Within DFT-PBE, Sr2HfPbO6 in P4/m is found to have a mass density of 7.479 g/cm³, an average nearest-neighbor distance of 2.204 Å, a cell length a of 5.851 Å, a cell length c of 4.260 Å and a mean Pb-site bond distance (CN = 6) of 2.168 Å. Within DFT-PBE, WC-type zirconium monotelluride is found to have a mean atomic volume of 24.1 Å³/atom. When it is measured, the volume is 23.68 Å³/atom (diffraction). Within DFT-PBE, spinel titanium disulfide (pressure: 8 GPa) (remark: without LO-TO splitting) is found to have a top zone-centre optical mode of 409 cm-1. monoclinic Pd₄AuAgSn₄ in Pm (+4.5% shear, axes [100] and [010]) was studied in DFT-PBE, where its density of electronic states g(E) within roughly 0.2 eV on either side of the Fermi level equals 0.349 states/eV per atom.